Computed values

compound; space group; system; experiment; theory; result
elpasolite BiNaCs2Cl6; -; Br incorporated on the Cl sublattice (BrCl), 1/18 substitution; -; DFT-r2SCAN; "lattice parameter a 10.91 Å; average bond length at the dopant site (2 nearest neighbors) 2.851 Å; per-atom volume change ΔV/V_0 0.975 %"
alpha-rhombohedral B; -; substitutional Te (TeB) (6-fold site), 1/48 substitution; -; DFT-r2SCAN; "lattice parameter a 4.980 Å; length of lattice vector c 12.71 Å; average bond length at the dopant site (6 nearest neighbors) 2.215 Å; per-atom volume change ΔV/V_0 5.995 %"
TiYGe; #139; -; a = 4.049, c = 15.258 Å (diffraction); DFT-r2SCAN; "lattice parameter a 4.057 Å; length of lattice vector c 15.44 Å"
Co2La2Ge2N; #12; -; -; DFT-r2SCAN; "lattice parameter a 11.21 Å; lattice parameter b 3.929 Å; length of lattice vector c 7.083 Å; density 7.315 g/cc; mean nearest-neighbour distance 2.204 Å; lattice angle β of the conventional cell 126.1 °"
AlGa7Te3Se5; #156; Cl incorporated on the Se sublattice (ClSe) (site 4 of 5), 6.67% Cl doping; -; r2SCAN+D3(BJ); "lattice parameter a 3.887 Å; length of lattice vector c 32.74 Å; average bond length at the dopant site (3 nearest neighbors) 2.594 Å; per-atom volume change ΔV/V_0 0.070 %"
PtZrHfSe6; #8; Cr incorporated on the Pt sublattice (CrPt), 25% Cr doping; -; r2SCAN+rVV10; "lattice parameter a 14.11 Å; lattice parameter b 3.731 Å; length of lattice vector c 8.621 Å; average bond length at the dopant site (6 nearest neighbors) 2.556 Å; per-atom volume change ΔV/V_0 -0.310 %"
CoNbSi; #62; -; -; DFT-r2SCAN; "lattice parameter a 6.214 Å; lattice parameter b 3.638 Å; length of lattice vector c 6.998 Å; density 7.554 g/cc; mean nearest-neighbour distance 2.389 Å; average distance from Nb to its 11 nearest neighbors 2.738 Å"
Pt2B; #194; Hf incorporated on the Pt sublattice (HfPt), 6.25% Hf doping; -; DFT-r2SCAN; "lattice parameter a 2.986 Å; length of lattice vector c 10.21 Å; average bond length at the dopant site (3 nearest neighbors) 2.618 Å; per-atom volume change ΔV/V_0 2.758 %"
Ir3V; #221; Co incorporated on the Ir sublattice (Co(Ir)), 1/24 substitution; -; DFT-r2SCAN; "lattice parameter a 3.799 Å; average bond length at the dopant site (12 nearest neighbors) 2.653 Å; per-atom volume change ΔV/V_0 -0.833 %"
CoGeTe; #61; -; a = 6.193, b = 6.233, c = 11.129 Å (cell quoted from ICSD 419780, on the paper's own axes); DFT-r2SCAN; "lattice parameter a 6.168 Å; lattice parameter b 6.210 Å; length of lattice vector c 11.13 Å"
PtTa; #51; Fe incorporated on the Pt sublattice (FePt), 1/16 substitution; -; DFT-r2SCAN; "lattice parameter a 4.649 Å; lattice parameter b 2.783 Å; length of lattice vector c 4.974 Å; average bond length at the dopant site (12 nearest neighbors) 2.791 Å; per-atom volume change ΔV/V_0 -0.643 %"
Pt5Mg2Sb; #55; -; -; DFT-r2SCAN; "lattice parameter a 5.652 Å; lattice parameter b 11.13 Å; length of lattice vector c 4.050 Å"